First-principles data

At the LDA level, the (10-10) surface of Zn3Ni2IrZr3 (P-62m, hexagonal) (6.1 Å thin film) shows a work function φ of 3.5 eV.

At the AM05 level, a Ta atom occupying a Hf lattice site in ZnHf2 (I4/mmm, tetragonal) (1 of 18 replaced) (remark: doubtful: it includes the strain energy of another functional's geometry) shows a substitutional energy of 0.6 eV.

At the r2SCAN+SOC level, the (110) surface of WTi2 (I4/mmm, tetragonal) (9.0 Å thin film) shows a work function φ of 4.6 eV.

According to r2SCAN, Ta substituting for Hf in Ba3Hf2ZrO9 (P-3m1) (1 in 6) (remark: doubtful: the moment doesn't fit the electron count, so bands are partly filled on this k-mesh) has a calculated largest eigenvalue gap in the neighborhood of the Fermi level of 3.806 eV and a calculated ε(lowest unoccupied) − ε(highest occupied) of 0.000 eV.

At the HSE12s level, the (100) surface of LiCaBi (Pnma) (11.5 Å film) shows a calculated energy band gap of 0.9 eV.

According to PBEsol, Zr substituting for Pt in PtTe2 (P-3m1) (1 in 9) has an a of 4.025 Å, a c-axis lattice parameter of 5.376 Å, an average bond length at the dopant site (6 nearest neighbors) of 2.844 Å and a relative change in volume per atom of 2.751 %.

According to MS0, the (110) surface of tantalum mononitride (I41md, tetragonal) (9.2 Å thin film) has a calculated minimum direct band gap of 0.572 eV.

At the r2SCAN level, BiSc2SbS4 (C2, monoclinic) shows a calculated energy band gap of 0.0 eV.

At the PBEsol level, Cr3WMo2C6 (P3m1) shows a formation energy from the elements of -0.1 eV per atom.

According to PET-MAD-S 1.6 (machine-learned potential), a Bi atom occupying a Se lattice site (next to 1 Mo and 2 W) in MoTiW2Se8 (Pmm2, orthorhombic) (1 of 16 replaced) (remark: doubtful: it includes the strain energy of another functional's geometry) has a substitutional energy of 2.0 eV.

According to OFR2, Sn4CuNiCa2 (Amm2, orthorhombic) has a density of states within about 0.2 eV of the Fermi energy of 0.376 states/eV per atom.

According to r2SCAN, Pt8Ti (I4/mmm, tetragonal) has an a of 8.354 Å and a c-axis lattice parameter of 3.909 Å. Experimentally, it has a = 8.312, c = 3.897 Å (diffraction).

According to PBE0, WLiNaO4 (R3, rhombohedral) has a calculated energy band gap of 7.3 eV.

According to OFR2, Ta substituting for Zr in Zr2FePd9 (P4/mmm) (1 in 4) (remark: doubtful: it includes the strain energy of another functional's geometry) has a substitutional energy of 1.3 eV.

According to PBEsol, the (010) surface of Au3Sb2 (Pbam) (16.8 Å film) has a work function φ of 4.6 eV.

At the r2SCAN level, a neutral Zn monovacancy in SnZnCoO4 (Imma, orthorhombic) (supercell of 28 atoms) shows an average outward displacement of the defect's nearest neighbors of 0.137 Å and a largest host-atom relaxation distance of 0.161 Å.

According to PBEsol, the (110) surface of Cs3Au2Br (P4/mmm) (5.9 Å film) has a conduction band minimum below the vacuum level of 1.6 eV.

According to r2SCAN+rVV10, a neutral Co vacancy (8-fold site) in Ti2Co4Al3 (P-3m1) (36-atom cell) has a density of states within about 0.4 eV of the Fermi energy of 0.412 states/eV per atom, a spin polarisation of the electronic states near the Fermi level of 33.12 %, a net spin magnetic moment per cell of 14.48 μB and a max. atomic spin moment m_s of 1.390 μB.

According to r2SCAN, a neutral Nb vacancy (14-fold site) in Nb4Ru5Zn (P4/mmm) (40-atom cell) has an average outward displacement of the defect's nearest neighbors of -0.023 Å and a largest host-atom relaxation distance of 0.129 Å.

At the r2SCAN+D3(BJ)-ATM level, the (010) surface of YSeO3F (P21/m, monoclinic) (7.0 Å thin film) shows a conduction band minimum below the vacuum level of 2.2 eV.

At the PET-OMat-S+D3(BJ) (machine-learned potential) level, a two-dimensional structure of ScClI2 (C2/m, monoclinic) (1-layer slab) shows a formation energy from the elements of -1.8 eV per atom.

At the r2SCAN level, Ga3Sr2 (Cmcm, orthorhombic) shows an a of 4.785 Å, a lattice parameter b of 26.98 Å, a c-axis lattice parameter of 4.320 Å, a ρ of 4.579 g/cm3, a mean nearest-neighbor separation of 2.860 Å and a minimum atomic pair distance r_min of 2.491 Å.

At the r2SCAN level, the (001) surface of potassium trifluoroargentate(II) (Pnma, orthorhombic) (12.0 Å thin film) shows a density of states within about 0.2 eV of the Fermi energy of 0.239 states/eV per atom.

According to HSE12s+SOC, the (100) surface of InNiMg (Pnma, orthorhombic) (17.0 Å thin film) has a density of states within about 0.2 eV of the Fermi energy of 0.430 states/eV per atom.

At the HSE06 level, the (001) surface of KAl2NbO6 (C2/c) (5.7 Å film) shows an E_vac − E_VBM of 7.1 eV.

At the PET-OMat-S (machine-learned potential) level, GaZnPu (Imma, orthorhombic) shows a formation energy from the elements of -0.4 eV per atom.

At the PBEsol level, the (100) surface of Ba3MgGe2 (Ibam) (11.5 Å film) shows a work function φ of 2.8 eV.

According to PBEsol, the (100) surface of SnPd2Ca (Pna21, orthorhombic) (11.2 Å thin film) has a density of states within about 0.2 eV of the Fermi energy of 0.571 states/eV per atom.

At the PBEsol level, a Zr atom occupying a Ti lattice site in Al7Ti (P2/m, monoclinic) (1 of 4 replaced) shows a substitutional energy of -0.1 eV.

At the PBEsol level, ScKRbSbTe4 (P2/m, monoclinic) shows an incompressibility of 31 GPa.

At the PBEsol level, a neutral Ra monovacancy in OsLaRa2O6 (Fm-3m, cubic) (30-atom supercell, referenced to the pure elements) (remark: not the ground state; doubtful: the cell isn't fully relaxed) shows a ΔE_f of 4.8 eV.

At the HSE06 level, In2Ag3La (P63/mmc, hexagonal) (remark: doubtful) shows a density of states within about 0.4 eV of the Fermi energy of 0.280 states/eV per atom.